Calculated properties

La3Tl intermetallic (space group #221), +0.5% isotropic strain within the (001) plane by PET-MAD-S 1.6 (machine-learned potential) → V/N 32.7 Å³ per atom [lab value: unstrained La3Tl (Pm-3m): volume 33.75 Å³/atom (diffraction)]
lanthanum iron antimonide (La4FeSb9) (space group #12) by DFT-PBE → unit-cell edge length a 24.55 angstrom, unit cell dimension b 4.258 angstrom, unit-cell parameter c 15.78 angstrom, angle β between the conventional lattice vectors a and c 97.70 degrees
antimony tritelluride (Sb2Te3), two-dimensional crystal, in-plane strain: -0.5%, biaxial by HSE06@PBE → electron affinity (EA) 3.81 eV
hafnium cobalt palladium germanide (Hf3CoPd2Ge3) (space group #38), applied [010]–[100] shear of +0.75% by DFT-PBE → D(E) averaged from about 0.2 eV below to about 0.2 eV above E_F 0.591 states/eV per atom, E_strain 0.261 meV/atom, shear stress 0.674 GPa
MoWS2Se2 (space group #187), +0.75% isotropic strain within the (0001) plane by GFN1-xTB (tight binding) → hole eff. mass (directional harmonic avg.) 1.019 m_e, E_strain 1.219 meV/atom, avg. in-plane stress (+ = tension) 1.429 GPa
ScTeI, two-dimensional crystal by DFT-PBEsol → hole eff. mass (directional harmonic avg.) 0.372 m_e, average in-plane Young's modulus of the sheet 36.36 N/m
SnSb2Te4 (space group #166) by r2SCAN+rVV10 → theoretical lowest direct bandgap 0.217 eV
orthorhombic ruthenium diboride, +2.4% isotropic strain within the (001) plane by DFT-PBEsol → V/N 9.2 Å³ per atom [lab value: unstrained RuB2 (Pmmn): volume 8.97 Å³/atom (diffraction)]